First-principles data

Task: estimate the DFT-r2SCAN result for MnFe₂B₃ (manganese iron boride) (P2₁/c).
Answer: V/N 8.2 Å³ per atom

Task: estimate the r2SCAN+U result for ScMoF6 (Fm-3m).
Answer: magnetization M 0.00 μB/atom

When Li3Hg (Fm-3m) is measured, the volume is 17.65 Å³/atom (diffraction).
Task: estimate the DFT-r2SCAN result for intermetallic Li₃Hg (P6/mmm).
Answer: V/N 17.8 Å³ per atom

Q: What does r2SCAN+D4 give for CI6Cl3 (Cm)?
A: The volumetric mass density is 3.86 g cm⁻³ and the signed distance to the hull of all other phases (positive above) is 108 meV atom⁻¹.

Q: What does DFT-r2SCAN give for KMg₂N₂ (potassium magnesium nitride) (C2/m)?
A: The largest atom-resolved magnetic moment is 0.40 μ_B, the volume magnetization μ_0M is 0.15 T, the magnitude of the spin polarization at the Fermi level is 100 % and the lowest energy among non-FM spin configurations, referenced to FM is 1 meV per magnetic atom.

Task: estimate the r2SCAN+rVV10 result for Hg₂Cl (mercury chloride) (I4/mmm).
Answer: magnetization M 0.00 μB/atom

Task: estimate the DFT-r2SCAN result for intermetallic Li₃Mg₃Cu (R3m).
Answer: enthalpy of formation -0.02 eV atom⁻¹

Task: estimate the a learned potential, on a structure that the potential relaxed and DFT didn't result for Fe₁₄B₅ (iron boride) (I4/mcm).
Answer: volume of the MLFF-optimized structure without DFT optimization 9.90 Å³ per atom, energy of formation ΔE_f from a machine-learned interatomic potential at the geometry optimized with that potential rather than DFT -0.078 eV atom⁻¹ and ML-potential decomposition energy (negative if stable, structure relaxed by the potential and not by DFT) 105 meV atom⁻¹

Task: estimate the r2SCAN+rVV10 result for PtBrCl (R3̄m).
Answer: lattice energy U_L 208.6 kJ/mol

Task: estimate the DFT-r2SCAN result for Hf₄Ta₂N₅ (hafnium tantalum nitride) (R3̄m).
Answer: shear modulus of elasticity 136.1 GPa and Young's modulus E 352 GPa

Q: What does DFT-r2SCAN give for BaNi2Sn2 (P4/nmm) (no spin)?
A: The enthalpy of formation is -0.36 eV atom⁻¹.

Task: estimate the r2SCAN+rVV10 result for HfMnCsAsS₂ (Cmcm).
Answer: largest atom-resolved magnetic moment 3.68 μ_B, volume magnetization μ_0M 0.00 T and lowest energy among non-FM spin configurations, referenced to FM -184 meV per magnetic atom